cubic SrTlO₃ in Pm3̄m, no. 221 was studied in rMGGAC, where its DOS within ~0.2 eV of E_F equals 0.238 states/eV per atom.
orthorhombic Ba₂HgSbBi in Cmc2₁, no. 36 (-1.5% (001) biaxial strain) was studied in r²SCAN, where its length of lattice vector a equals 4.912 Å, its cell length b equals 18.42 Å, its lattice constant c equals 8.568 Å, its crystallographic density D_x equals 6.907 g/cm3, its average nearest-neighbor distance equals 3.188 Å and its shortest bond length from Ba to its first coordination sphere equals 3.452 Å.
monoclinic Mg₂Pb₃GeSn₂Se₈ in C2/m, no. 12 was studied in PET-MAD-S 1.6 (machine-learned potential), where its enthalpy of formation equals -0.68 eV/atom.
A15 V₃Au in Pm3̄n, no. 223 (+0.75% (111) biaxial strain) was studied in MS-PBEl, where its computed band-gap energy equals 0.00 eV. In the lab, unstrained V3Au (A15, Pm-3n) shows a band gap of 0 eV (a metal, no gap).
Within r²SCAN, LaZn2In in Fm-3m is found to have a crystallographic density D_x of 7.266 g/cm3, an average nearest-neighbor distance of 3.056 Å, a length of lattice vector a of 7.057 Å and a smallest separation between any indium atom and another atom of 3.056 Å.
monoclinic C₇H₈Te in P2₁, no. 4 was studied in rVV10, where its crystallographic density D_x equals 2.043 g/cm3, its average nearest-neighbor distance equals 1.187 Å, its length of lattice vector a equals 5.620 Å, its cell length b equals 6.456 Å, its lattice constant c equals 10.22 Å and its lattice parameter β (conventional cell) equals 105.5 degrees.
monoclinic C₄H₁₀Cl₂N₁₀Zn in C2/c, no. 15 (+2.4% (001) biaxial strain) was studied in rVV10 (remark: doubtful), where its hole effective mass (harmonic mean over directions) equals 7.527 m_0.
trigonal ordered TiS₁.₅Te₀.₅ in P3m1, no. 156 was studied in vdW-DF3-opt2, where its enthalpy of formation equals -1.31 eV/atom.
triclinic HfNb₃In₂ in P1, no. 1 ((001) plane strained biaxially by -3%, remaining dimensions unchanged) was studied in r²SCAN, where its average nearest-neighbor distance equals 2.833 Å, its shortest bond length from Hf to its first coordination sphere equals 2.849 Å and its maximum first-shell bond length around hafnium equals 3.554 Å.
Ni3Sn in P63/mmc was studied in PBEsol, where its V/N equals 12.4 Å³ per atom. Experiment gives it a volume of 12.89 Å³/atom (diffraction).
2H-VS2 in P63/mmc (+2.4% shear strain between [1-100] and [0001]) was studied in r2SCAN+rVV10, where its DOS within ~0.2 eV of E_F equals 0.178 states/eV per atom, its degree of spin polarisation around E_F equals -47.90 % and its largest on-site spin moment equals 0.984 Bohr magnetons.
Within r²SCAN, orthorhombic HfTi₂Ga₄ in Immm, no. 71 (remark: without LO-TO splitting) is found to have an ω_max(Γ) of 288 cm^-1.
Within HSE06, monoclinic ordered ScSi₁.₂₅Ge₀.₇₅ in Cm, no. 8 is found to have a V/N of 17.2 Å³ per atom.
trigonal Ca₂ZnO₃ in P3̄m1, no. 164 was studied in rigid-ion Morse (force field) (remark: without LO-TO splitting), where its ω_max(Γ) equals 634 cm^-1.
Within PBEsol, orthorhombic V₂Cr₂Al₅ in Immm, no. 71 is found to have a DOS within ~0.2 eV of E_F of 0.749 states/eV per atom, a degree of spin polarisation around E_F of -2.31 % and a largest on-site spin moment of 1.135 Bohr magnetons.
Within SevenNet-l3i5+D3(BJ) (machine-learned potential), triclinic C₁₈H₁₅ClF₃NO in P1, no. 1 is found to have a V/N of 10.0 Å³ per atom.
Within SevenNet-l3i5 (machine-learned potential), tetragonal ordered Hf₃Zr₀.₅Ti₀.₅N in P4/mmm, no. 123 (remark: without LO-TO splitting) is found to have an ω_max(Γ) of 419 cm^-1.
Within PET-OMat-S (machine-learned potential), orthorhombic IrB₂ in Pmmn, no. 59 is found to have an enthalpy of formation of -0.09 eV/atom.
monoclinic C₆Br₄O₆Ru₂ in C2/m, no. 12 (P = 2 GPa) was studied in HSE06+D3, where its computed direct band gap equals 3.509 eV.
Within PBEsol, W2GaC in R3m is found to have a DOS within ~0.2 eV of E_F of 0.625 states/eV per atom, a mean magnitude of the group velocity on the Fermi surface of 4.459 10⁵ m/s, a G_H of 92.18 GPa, an E_VRH of 242.2 GPa, a second-order elastic constant C11 of 300.7 GPa and a second-order elastic constant C12 of 110.3 GPa.
Within PET-OMAD-S (machine-learned potential), hexagonal ScInS₂ in P6₃/mmc, no. 194 (+1% (101̄0) biaxial strain) is found to have a V/N of 21.7 Å³ per atom.
hexagonal Nb₃AlN₂ in P6₃/mmc, no. 194 was studied in PBEsol (remark: without LO-TO splitting), where its ω_max(Γ) equals 553 cm^-1.
cubic Y₆Al₂O in Fm3̄m, no. 225 was studied in PBEsol, where its V/N equals 23.5 Å³ per atom.
Within HLE17, tetragonal RuRhNi₂Cu₈ in I4/mmm, no. 139 is found to have a DOS within ~0.4 eV of E_F of 0.544 states/eV per atom and a largest on-site spin moment of 1.786 Bohr magnetons.
rhombohedral NiLi₂Mn₂O₆ in R3, no. 146 was studied in PET-OMat-S+D3(BJ) (machine-learned potential), where its V/N equals 9.5 Å³ per atom. When NiLi2Mn2O6 (Cmce) is measured, the volume is 9.74 Å³/atom (diffraction).
orthorhombic ordered KCaAs₀.₂₅P₀.₇₅ in Pmm2, no. 25 was studied in PET-OMat-S (machine-learned potential), where its V/N equals 32.3 Å³ per atom.
hexagonal GdSH in P6̄m2, no. 187 was studied in HSE06, where its largest on-site spin moment equals 6.868 Bohr magnetons.
tetragonal Zr₂Fe₂In in P4/mbm, no. 127 was studied in PBEsol, where its crystallographic density D_x equals 7.998 g/cm3, its average nearest-neighbor distance equals 2.539 Å, its length of lattice vector a equals 7.082 Å, its lattice constant c equals 3.386 Å and its mean distance between the zirconium site and the 6 closest atoms equals 2.705 Å.
Within r²SCAN, Sc3RhPd2Ga3 in P-62m is found to have a DOS within ~0.2 eV of E_F of 0.603 states/eV per atom.
Within PET-OMat-S (machine-learned potential), trigonal Fe₉Al₂Si in P3̄m1, no. 164 is found to have a V/N of 11.9 Å³ per atom.
Within HSE06, monoclinic VMoFe₂As₄ in Pm, no. 6 is found to have a V/N of 15.6 Å³ per atom.
zinc-blende GaN in F-43m (+1.6% uniaxial strain along [110], other dimensions held) was studied in mTASK, where its effective mass of electrons equals 0.16 m_0. When unstrained GaN (zincblende, F-43m) is measured, the electron mass is 0.15 m_e.